Computed values

At the DD-r²SCANH with spin-orbit coupling level, hexagonal In₂CaP₂ (space group P6₃/mmc, #194) shows a theoretical band-gap energy of 1.31 eV.
When HfO2 (P21/c) is measured, the band gap is 5.9 eV. At the PBE0 level, anatase hafnium dioxide (space group I4₁/amd, #141) shows a theoretical band-gap energy of 6.89 eV.
At the HSE06 level, orthorhombic ThH₂S (space group Pmmn, #59) shows a theoretical band-gap energy of 2.64 eV.
According to r²SCAN+rVV10, orthorhombic Al₅AsP₄ (space group Cmc2₁, #36) has a theoretical band-gap energy of 2.21 eV.
In the lab, Mg2SiO4 (forsterite, olivine, Pnma) shows a band gap of 8.8 eV (approximate). At the HSE06 level, rhombohedral Mg₂SiO₄ (dimagnesium silicate) (space group R3̄, #148) shows a theoretical band-gap energy of 6.04 eV.
According to HSE06, monoclinic GaInCd₄As₂S₄ (space group Cm, #8) has a theoretical band-gap energy of 1.18 eV.
According to HSE06, tetragonal Ga₂MgSiAs₄ (space group I4̄, #82) has a theoretical band-gap energy of 1.35 eV.
At the r2SCAN level, orthorhombic ScY₂H₃O₃ (space group Imm2, #44) shows a theoretical band-gap energy of 3.70 eV.
According to rev-vdW-DF2, orthorhombic Na₂N (space group Imm2, #44) has a theoretical band-gap energy of 0.00 eV.
According to r2SCAN, Y2Ti2O7 (space group P-1) has a theoretical band-gap energy of 3.47 eV.
At the HSE06 level, SrCuP3 (space group P212121) shows a theoretical band-gap energy of 1.35 eV.
According to r²SCAN+rVV10, MgGaTeIBr (space group R3m) has a theoretical band-gap energy of 1.71 eV.
According to r2SCAN, monoclinic TiCu₂O₄ (space group C2/m, #12) has a theoretical band-gap energy of 0.55 eV.
According to DD-RSH-CAM, rhombohedral AlScF₆ (space group R3̄, #148) has a theoretical band-gap energy of 14.83 eV.
According to HSE06, orthorhombic NH₄LiZnBr₄ (space group Pna2₁, #33) has a theoretical band-gap energy of 5.28 eV.
At the HSE06 level, monoclinic BiZn(OH)Te₂·5H₂O (space group Cm, #8) shows a theoretical band-gap energy of 1.72 eV.